First-principles data

Formula & Symmetry & System & Functional & Remark & Result & experimental value \\
\hline
HfSn$_2$GeO$_8$ & Imm2 & - & PBEsol & - & softest optical mode frequency at q = 0 (negative if unstable) 58.39 cm^-1; orientationally averaged electronic relative permittivity ε$_r$,∞ 4.691; orientation-averaged phonon thermal conductivity at 300 K 15.80 W/(m K); orientation-averaged phonon thermal conductivity at 300 K for isotopically pure material 16.11 W/(m K); long-wavelength refractive index n$_∞$ averaged over polarisation directions 2.166 & - \\
KNa2Sb & Fm-3m & - & LDA & - & B$_0$ 24 GPa & - \\
cubic lanthanum dihydride & - & - & PBEsol+SOC & doubtful: it includes the strain energy of another functional's geometry & formation energy from the elements -0.67 eV per atom & formation enthalpy = -208 kJ/mol (298 K) \\
Ga$_3$PAs$_2$ & P3m1 & - & WC & - & calculated E$_g$ (direct) 0.697 eV & - \\
In2GaAsSb2 & P-4m2 & - & HISS & - & calculated E$_g$ (direct) 0.600 eV; directionally averaged hole effective mass (harmonic mean) 0.091 m_0 & - \\
Rb2AgIrCl6 & P-3m1 & - & LDA & - & directionally averaged hole effective mass (harmonic mean) 2.001 m_0 & - \\
LaScSi & P4/nmm & - & PBEsol & - & mean atomic volume 24.2 Å3/atom & - \\
double perovskite tricalcium tungstate & - & +1.5% shear strain between [100] and [010] & r2SCAN & - & softest optical mode frequency at q = 0 (negative if unstable) 75.05 cm^-1; orientationally averaged electronic relative permittivity ε$_r$,∞ 4.045; long-wavelength refractive index n$_∞$ averaged over polarisation directions 2.011 & - \\
La4Ti3O12 & R-3 & +1.5% biaxial strain in the (0001) plane & HSE06 & - & calculated E$_g$ (direct) 4.446 eV & unstrained La4Ti3O12 (R-3): band gap = 3.9 eV (powder, diffuse reflectance) \\
Al4PAs3 & P-4m2 & +2% biaxial strain in the (001) plane & PBEsol & - & softest optical mode frequency at q = 0 (negative if unstable) 83.24 cm^-1; orientation-averaged phonon thermal conductivity at 300 K 42.88 W/(m K); lattice thermal conductivity perpendicular to the c axis at 300 K 47.43 W/(m K); κ$_{ph}$ ∥ c at 300 K 33.80 W/(m K); orientation-averaged phonon thermal conductivity at 300 K for isotopically pure material 42.88 W/(m K) & - \\
LuScTi$_4$Co$_6$ & I4/mmm & - & LDA & doubtful: it includes the strain energy of another functional's geometry & formation energy from the elements -0.38 eV per atom & - \\
SrNiRuGe$_2$ & I-4m2 & -1.5% biaxial strain in the (001) plane & MACE-MPA-0 (machine-learned potential) & - & mean atomic volume 18.8 Å3/atom & - \\
NbNiSi & I4/mmm & - & PBEsol & - & mean density of states in a window of roughly ±0.2 eV centred on E$_F$ 0.651 states/eV per atom; G$_H$ 124.2 GPa; E$_{Hill}$ 313.3 GPa; elastic modulus C$_{11}$ 338.4 GPa; elastic modulus C$_{12}$ 162.6 GPa; elastic modulus C$_{13}$ 138.4 GPa & - \\
CaCo$_2$SiSb & I4mm & - & r2SCAN & without LO-TO splitting & top zone-centre optical mode 388 cm^-1 & - \\
Mg$_2$LaBiO$_6$ & R-3 & - & HISS & - & calculated E$_g$ (direct) 5.050 eV; directionally averaged hole effective mass (harmonic mean) 1.294 m_0; G$_H$ 76.12 GPa; E$_{Hill}$ 194.7 GPa; elastic modulus C$_{11}$ 259.3 GPa; elastic modulus C$_{12}$ 103.1 GPa & - \\
Ca$_2$CdZnSe$_4$ & R3m & - & r2SCAN & - & mean atomic volume 30.3 Å3/atom & - \\